Computed values

Co2IrSi3 in P4/mmm | BLYP (remark: doubtful: it includes the strain energy of another functional's geometry) | enthalpy of formation 0.00 eV/atom
TlInH2S2 in #2 | HSE06+D3(BJ) | hole conductivity effective mass (directional harmonic mean) 1.763 mₑ | Γ-point frequency of the computational cell's topmost phonon branch 4300 1/cm | mixing energy relative to InHS and TlHS in the P-1 structure -22.18 meV/atom
Sr2AgSn in #5 | r2SCAN+D3(BJ)-ATM | theoretical band-gap energy 0.00 eV
zinc molybdate in #13 | MACE-MPA-0 (machine-learned potential) | volume per atom 11.5 Å³ per atom [lab value: ZnMoO4 (P-1): volume 14.27 Å³/atom (diffraction)]
Cr2MoVN4 in #156 | DFT (r2SCAN) | lattice parameter a 2.760 angstrom | unit-cell edge length c 10.53 angstrom | mass density 7.340 g/cm3 | mean nearest-neighbour distance 2.055 angstrom | shortest N nearest-neighbour distance 2.027 angstrom | longest N–X distance (X = first-shell neighbor) 2.125 angstrom
SrCuO2 in #63, +2.4% shear strain between [010] and [001] | DFT-PBEsol (remark: without LO-TO splitting) | highest optical phonon frequency at Γ 578 1/cm [lab value: unstrained SrCuO2 (Cmcm): highest zone-centre phonon 580 cm⁻¹ (single crystal, polarized far-infrared reflectivity fit)]
RbO2Cl in #63 | DFT (r2SCAN) | volume per atom 20.0 Å³ per atom
TaMn3Ge2C2 in #156 | hybrid DFT (HSE06) | net magnetic moment μ 1.28 μB/atom
MgCuNiAl in #216 | DFT-PBEsol | DOS near EF (about ±0.2 eV) 0.358 states/eV per atom | average Fermi velocity 8.625 10⁵ m/s | VRH shear modulus G 57.13 GPa | Young's modulus E in the Hill approximation 147.8 GPa | elastic modulus C11 157.9 GPa | elastic modulus C12 99.71 GPa
MgLa2Zn in #123 | vdW-DF2 | volume per atom 30.8 Å³ per atom
rock-salt barium oxide, +3% shear strain between [001] and [110] | DFT-PBEsol | lowest optical-branch frequency at the BZ center (negative for an imaginary mode) 77.06 1/cm
CsKAuSb in #11, at 2 GPa | hybrid DFT (HSE06) | theoretical band-gap energy 1.29 eV
AlBN2 in P-4m2 | DD-RSH-CAM | theoretical band-gap energy 4.82 eV
Cu2ZnGeSe3Te in #8, on the lattice of Cu2CdGeSe3Te | DFT-PBEsol (remark: without LO-TO splitting) | highest optical phonon frequency at Γ 231 1/cm
Ti4SiC3 in #221 | DFT-PBEsol | DOS near EF (about ±0.4 eV) 0.205 states/eV per atom | VRH shear modulus G 124.7 GPa | Young's modulus E in the Hill approximation 311.4 GPa | Γ-point frequency of the computational cell's topmost phonon branch 643.6 1/cm | mixing energy relative to TiC and TiSi in the Fm-3m structure 367.3 meV/atom | isotropic Poisson ratio (VRH) 0.248
NaOsF6 in #166 | DFT (LDA) | hole conductivity effective mass (directional harmonic mean) 4.486 mₑ | highest spin magnetic moment among all atomic sites 2.015 μ_B
VMn3Ga2C2 in P3m1 | optPBE-vdW | net magnetic moment μ 0.65 μB/atom
Ga2Si2O7 in C2/m | DFT-PBEsol | hole conductivity effective mass (directional harmonic mean) 1.540 mₑ | VRH shear modulus G 60.82 GPa | Young's modulus E in the Hill approximation 164.4 GPa | isotropic Poisson ratio (VRH) 0.351 | longitudinal sound velocity vl (polycrystalline) 7.704 km/s
Ni3In2Se2 in R-3m | DFT (LDA) | DOS near EF (about ±0.2 eV) 0.562 states/eV per atom
Sc2MnAuC in P4/mmm, at 6 GPa | PBEsol+SOC (remark: not the ground state) | net magnetic moment μ 0.41 μB/atom
Sc6Sn2C in #225 | DFT-PBEsol | isotropic Poisson ratio (VRH) 0.244 | longitudinal sound velocity vl (polycrystalline) 5.575 km/s | shear sound speed (polycrystalline) 3.243 km/s | θD^el 394.9 K
NbWMo2 in #123 | OFR2 | volume per atom 16.0 Å³ per atom
TaRu4Al3 in Pmmm | DFT-PBEsol | enthalpy of formation -0.65 eV/atom
VSSe in #186 | rVV10 | DOS near EF (about ±0.2 eV) 0.505 states/eV per atom | spin polarization ratio near the Fermi energy 1.55 % | highest spin magnetic moment among all atomic sites 0.765 μ_B
CsCaP in P4/nmm, at 8 GPa | DFT (r2SCAN) | (V − V0)/V0 -18.98 %
Mg2SSe in #122, -1% biaxial strain in the (001) plane | DFT-PBEsol | lowest optical-branch frequency at the BZ center (negative for an imaginary mode) 83.29 1/cm | average lattice thermal conductivity at room temperature 10.32 W m⁻¹ K⁻¹ | in-plane (⊥ c) lattice thermal conductivity at room temperature 10.25 W m⁻¹ K⁻¹ | κph ∥ c at room temperature 10.47 W m⁻¹ K⁻¹ | average κL at room temperature (isotopically pure) 10.76 W m⁻¹ K⁻¹
LaAu2Ge2 in #139 | HSEsol | volume per atom 20.2 Å³ per atom
In7AlP8 in #216 | SCAN (remark: doubtful: it includes the strain energy of another functional's geometry) | enthalpy of formation -0.39 eV/atom
magnesium hexafluorostannate in #148 | PET-MAD-S 1.6 (machine-learned potential) | volume per atom 11.3 Å³ per atom
AgLi4NBr2 in #166 | MACE-MPA-0 (machine-learned potential) | VRH shear modulus G 14.89 GPa | Young's modulus E in the Hill approximation 39.12 GPa | elastic modulus C11 62.17 GPa | elastic modulus C12 25.18 GPa | elastic modulus C13 18.27 GPa | elastic modulus C33 67.51 GPa
Cd4Zn3S5Te2 in #160 | PET-OMat-S+D3(BJ) (machine-learned potential) | enthalpy of formation -0.56 eV/atom
BaRhIrSi2 in I-4m2 | DFT (r2SCAN) | enthalpy of formation -0.93 eV/atom